DFT-r2SCAN run on tetragonal Mo₄V₅ (I4/mmm, #139) finished: EFG tensor eigenvalue Vzz for Mo = 0.56 ×10²¹ V/m², EFG asymmetry parameter η at the Mo site = 0.36, absolute value of the nuclear quadrupole coupling constant of molybdenum = 0.298 MHz, position of the highest-frequency peak in the molybdenum NQR spectrum = 0.087 MHz
DFT-r2SCAN run on Heusler Rh2MnGe (Fm-3m) finished: colour parameter L* = 73, CIE a* = 0.00, CIE 1976 b* coordinate = 3, colour coordinate C* (CIELAB) = 3
DFT-r2SCAN run on LiLuP4O12 (C2/c) finished: mean atomic volume = 12.1 Å3/atom
DFT-r2SCAN run on monoclinic Ir₃Ca₂Si₅ (C2/c, #15), 193Ir Mössbauer resonance finished: average Mössbauer isomer shift (IS) referenced to iridium metal = 0.47 mm/s
DFT-r2SCAN run on LaCe2AcN4 (P2/m) finished: n(Ce 4f) per atom summed over filled states = 1.0, occupied Ce 4f band centre relative to EF = -1.05 eV, n(Ac 6d) per atom summed over filled states = 1.4, occupied Ac 6d band centre relative to EF = -2.40 eV, n(Ac 5f) per atom summed over filled states = 0.3, occupied Ac 5f band centre relative to EF = -2.52 eV
r²SCAN+U run on charge-disproportionated calcium ferrate(IV) finished: elastic stiffness C46 = -0.5 GPa
r²SCAN+U run on monoclinic K₅Ce₂(SO₄)₆·H₂O (Cc, #9) finished: dNN(H–O) = 0.97 Å, dNN(S–O) = 1.45 Å, dNN(Ce–O) = 2.39 Å, dNN(K–O) = 2.65 Å
DFT-r2SCAN run on monoclinic NiZr₅ (Cm, #8) finished: ε1 at 633 nm = -4.0, ε″(633 nm) = 23
r²SCAN+rVV10 run on orthorhombic C₄H₄N₂O₂ (Pbca, #61) finished: EFG tensor eigenvalue Vzz for O = 17.2 ×10²¹ V/m², EFG asymmetry parameter η at the O site = 0.91, absolute value of the nuclear quadrupole coupling constant of oxygen = 10.7 MHz, position of the highest-frequency peak in the oxygen NQR spectrum = 2.86 MHz, EFG tensor eigenvalue Vzz for N = -7.37 ×10²¹ V/m², EFG asymmetry parameter η at the N site = 0.15
DFT-r2SCAN run on rhombohedral CaYB₂O₆ (R3̄, #148) finished: formation energy = -2.94 eV/atom
DFT-r2SCAN run on PtAg4Au (C2/m) finished: interband ε2 averaged over 800–2500 nm = 24
r²SCAN+rVV10 shifted to the HSE06 gap run on monoclinic PbSrO₂ (P2₁/m, #11) finished: n∞ = 2.15, electronic contribution to the dielectric constant = 4.60, real part of the complex refractive index at 589 nm = 2.25, double refraction at long wavelengths = 0.098, birefringence Δn at 589 nm = 0.129, Abbe value = 15
DFT-HSE06 run on tetragonal BiZnCa₂N (P4/mmm, #123) finished: calculated bandgap energy = 0.00 eV
DFT-r2SCAN run on Pt2CuGa (Cmmm) finished: mean atomic volume = 14.0 Å3/atom
r²SCAN+rVV10 shifted to the HSE06 gap run on Bi3SeCl7 (P3m1) finished: n∞ = 2.23, electronic contribution to the dielectric constant = 4.99, real part of the complex refractive index at 589 nm = 2.36, double refraction at long wavelengths = 0.092, birefringence Δn at 589 nm = 0.111, Abbe value = 14
DFT-r2SCAN run on orthorhombic PtPd₂Se₄ (Imma, #74) finished: n(Pd 4d) per atom summed over filled states = 9.0, occupied Pd 4d band centre relative to EF = -3.38 eV, n(Pt 5d) per atom summed over filled states = 8.5, occupied Pt 5d band centre relative to EF = -4.36 eV, n(Se 4p) per atom summed over filled states = 4.3, occupied Se 4p band centre relative to EF = -4.15 eV
r²SCAN+rVV10 run on rhombohedral Au₄Cs₈HCl₃ (R3̄m, #166) finished: formation energy = -1.00 eV/atom
r²SCAN+rVV10 run on C12H24AgI3S6 (C2/m) finished: mean atomic volume = 12.0 Å3/atom [lab value: volume 12.63 Å³/atom (290 K, diffraction)]
r²SCAN+rVV10 run on triclinic C₁₂H₁₁Cl₃N₃Ru (P1̄, #2) finished: spin splitting between the valence band edges = 0.31 eV, spin splitting between the conduction band edges = 1.11 eV
DFT-r2SCAN run on cubic PdFr₂H₆ (Fm3̄m, #225) finished: EFG tensor eigenvalue Vzz for Fr = 0.00 ×10²¹ V/m², EFG tensor eigenvalue Vzz for Pd = 0.00 ×10²¹ V/m², EFG tensor eigenvalue Vzz for H = 1.09 ×10²¹ V/m², EFG asymmetry parameter η at the H site = 0.00, absolute value of the nuclear quadrupole coupling constant of hydrogen = 0.076 MHz, position of the highest-frequency peak in the hydrogen NQR spectrum = 0.057 MHz
DFT-HSE06 run on triclinic AuTlBr₆ (P1̄, #2) finished: calculated bandgap energy = 2.00 eV
DFT-r2SCAN run on kurgantaite SrCaB₅O₉Cl·H₂O finished: energy separation between the two highest valence bands = 0.18 eV
DFT-r2SCAN run on NbNi15Ge4 (P4/mmm) finished: dNN(Ni–Ge) = 2.47 Å, shortest Ni–Ni distance = 2.50 Å, dNN(Nb–Ni) = 2.52 Å
DFT-r2SCAN run on trigonal Be₂CaAs₂ (P3̄m1, #164) finished: average electron effective mass = 0.42 m0
r²SCAN+rVV10 run on monoclinic Sn₄Se₃S₂ (C2/m, #12) finished: small-sphere absorption in water over the 400–700 nm range = 8.9 μm²/μm³, small-sphere absorption in water over the 700–1350 nm range = 8.5 μm²/μm³
DFT-r2SCAN run on orthorhombic Au₂PdLa (Pmmn, #59) finished: n(La 5d) per atom summed over filled states = 2.3, occupied La 5d band centre relative to EF = -3.00 eV, n(La 4f) per atom summed over filled states = 0.2, occupied La 4f band centre relative to EF = -2.93 eV, n(Pd 4d) per atom summed over filled states = 9.3, occupied Pd 4d band centre relative to EF = -2.76 eV
r²SCAN+rVV10 run on monoclinic NpCeSr₂As₄ (P2/m, #10) finished: mean atomic volume = 28.1 Å3/atom
r²SCAN+rVV10 shifted to the HSE06 gap run on triclinic C₁₂H₁₇NO₃ (P1̄, #2) finished: n∞ = 1.66, electronic contribution to the dielectric constant = 2.74, real part of the complex refractive index at 589 nm = 1.68, double refraction at long wavelengths = 0.224, birefringence Δn at 589 nm = 0.250, Abbe value = 32
DFT-r2SCAN run on orthorhombic Ga₂Mg (Cmmm, #65) finished: average net Bader charge per Mg atom = 1.55 e, average net Bader charge per Ga atom = -0.77 e
DFT-r2SCAN run on monoclinic AgY₄Se₂S (P2/m, #10) finished: ħω_p (intraband, unscreened) = 3.12 eV, unscreened plasma energy (minimum over polarisation directions) = 2.76 eV, lowest plasmon energy = 12.81 eV, −ε1/ε2 at 633 nm = 0.21, opaque-surface solar absorptance α_sol = 50 %, T_vis of a 10 nm film = 46 %
DFT-HSE06 run on triclinic AlRaSi₅O₂N₇ (P1, #1) finished: calculated minimum direct energy gap = 5.79 eV, calculated band gap in the presence of spin-orbit coupling = 5.13 eV, calculated smallest same-k valence-to-conduction gap with SOC = 5.79 eV
DFT-r2SCAN run on filled skutterudite Fe₄PrAs₁₂ finished: average net Bader charge per Pr atom = 1.66 e, average net Bader charge per Fe atom = 0.25 e, average net Bader charge per As atom = -0.22 e